Simulation summary

Co2Cu2Al [I4/mmm], (001) surface, 14.6 Å film by GGA-PBEsol -> work function 4.4 eV
Al$_{3}$CoRhRu(010) slab [Amm2], thickness t = 6.2 Å by GGA-PBE -> work function 4.6 eV
tantalum monocarbide, slab cut parallel to the (001) plane, slab thickness of about 11 Å by optB88-vdW -> work function 3.9 eV
WMoTe4 [Pm], sheet, 2 layers by optB88-vdW -> work function 4.7 eV
nickel monogermanide(010) slab [Pmmn], thickness t = 8.4 Å by r²SCAN -> work function 4.8 eV
bcc indium metal(110) slab, thickness t = 13.2 Å by r²SCAN -> work function 3.9 eV; vs measured: In (I4/mmm): work function = 4.12 eV
Cu$_{2}$Te$_{2}$Tl(100) slab [I4/mmm], thickness t = 7.8 Å by GGA-PBE -> work function 4.8 eV
delta-hafnium mononitride(001) slab, thickness t = 6.8 Å by r²SCAN -> work function 2.2 eV; vs measured: HfN (Fm-3m): work function = 3.7 eV
CrMo$_{2}$N$_{4}$V(11-20) slab [P-3m1], thickness t = 7.0 Å by revPBE (remark: doubtful) -> work function 3.6 eV
Se$_{4}$SnZr, Sb-for-Sn substitution (SbSn) in a sheet, 1/6 substitution by GGA-PBEsol -> work function 5.9 eV
YS, (001) film, about 11 Å thick by r²SCAN -> work function 2.2 eV
CaBAs [C2/m], (010) surface, 5.3 Å film by r²SCAN -> work function 3.2 eV
Ni2GeSi [P21], (001) surface, 9.2 Å film by GGA-PBEsol -> work function 4.6 eV
Pd2PtCo3O6 [C2/m], (100) surface, 14.7 Å film by r²SCAN -> work function 4.9 eV
carborundum(11-20) slab [R3m], thickness t = 7.7 Å by LDA -> work function 5.1 eV; vs measured: SiC (6H, P63mc): work function = 4.7 eV (300 K, n-type)
CoFe$_{2}$(100) slab [Fmmm], thickness t = 5.7 Å by GGA-PBE -> work function 4.0 eV